Calculated properties

When Cd2Zn2Se3Te [C2] (+1% biaxial strain in the (001) plane) is calculated with B1WC, the calculated minimum vertical band gap is 1.502 eV. When Ca3CdO4 [Pmmm] is calculated with PBEsol, the cell volume per atom is 13.4 Å3/atom. When Lu2Co2O3Se2 [I4/mmm] is calculated with HSE06 (remark: not the ground state; doubtful: it includes the strain energy of another functional's geometry), the ΔEf is -2.13 eV per atom. We ran EAM (force field) on intermetallic Ti3MoAl2 [P-3m1] and found that its frequency of the lowest Γ-point optical mode (negative values denote imaginary frequencies) is 101.3 cm⁻¹. We ran r2SCAN on Hf2ZrNiSi4 (hafnium zirconium nickel silicide) [Pmm2] and found that its cell volume per atom is 16.3 Å3/atom. We ran r2SCAN+rVV10 on GeSb4Se7 [P-3m1] (+0.5% uniaxial deformation along [1-100]) and found that its strain energy Es is 0.148 meV per atom and its applied uniaxial stress (σ > 0 for tension) is 0.379 GPa. We ran r2SCAN+SOC on SrCa3Pt2Pd [R3m] (R3m order with 25% unlike pairs) and found that its electronic DOS in a window of about ±0.4 eV centered on the Fermi energy is 0.312 states/eV per atom. When Fe6AlGaSi4 (iron aluminum gallium silicide) [P6/mmm] is calculated with PBEsol, the electronic DOS in a window of about ±0.4 eV centered on the Fermi energy is 0.628 states/eV per atom, the DOS spin polarization near EF is -54.78 %, the Voigt–Reuss–Hill shear modulus is 105.6 GPa, the Young's modulus E in the Hill approximation is 265.4 GPa, the second-order elastic constant C11 is 342.6 GPa and the second-order elastic constant C12 is 125.6 GPa. When Mg3FeO4 (magnesium iron oxide) [Cmmm] is calculated with PET-OMat-S (machine-learned potential) (remark: not the ground state), the compression modulus is 142 GPa. Experiment gives Mg3FeO4 (alloy, Fm-3m) a bulk modulus of 162 GPa (X-ray diffraction in a diamond anvil cell at 300 K). We ran GAM on CsAg2TlSe2 [P-3m1] and found that its frequency of the lowest Γ-point optical mode (negative values denote imaginary frequencies) is 20.41 cm⁻¹. When intermetallic Ag5Zn4Al [P4/mmm] is calculated with r2SCAN, the crystallographic density Dx is 8.805 g/cm³, the average nearest-neighbor distance is 2.723 Å, the a is 3.094 Å, the lattice constant c is 16.31 Å and the avg. NN distance at the Ag site (14 neighbors) is 2.909 Å. We ran rev-vdW-DF2 on NbSiSe [P4/nmm] and found that its ΔEf is -0.67 eV per atom. When intermetallic Ta4IrCu3 [Pmmm] (+0.75% uniaxial deformation along [010]) is calculated with r2SCAN, the electronic DOS in a window of about ±0.2 eV centered on the Fermi energy is 0.731 states/eV per atom, the strain energy Es is 0.172 meV per atom and the applied uniaxial stress (σ > 0 for tension) is 0.673 GPa. We ran MACE-MPA-0 (machine-learned potential) on Cs2NaMnH6 (cesium sodium manganese hydride) [P-3m1] and found that its compression modulus is 22 GPa. We ran LDA on intermetallic YCo2In [P6_3/mmc] (remark: doubtful: it includes the strain energy of another functional's geometry) and found that its ΔEf is -0.09 eV per atom. We ran PBEsol on Ti3Ni3PtBi4 [Cm] (remark: doubtful: the gap is so narrow that the bands may be inverted) and found that its orientationally averaged effective hole mass (harmonic average) is 0.727 m_e.